Li2SrPbSb2 in P-3m1 by r²SCAN -> average volume per atom 26.8 Å3/atom
trigonal Mg2CdZnTe4 in P3m1 by PET-OMat-S (machine-learned potential) -> average volume per atom 33.8 Å3/atom
trigonal Ca3Ga3Si2TaO14 in P321 by r²SCAN -> average volume per atom 12.3 Å3/atom [lab value: volume 12.34 Å³/atom (293 K, diffraction)]
cubic Ti4Si3C in Pm-3m by PET-MAD-S 1.6 (machine-learned potential) -> average volume per atom 14.7 Å3/atom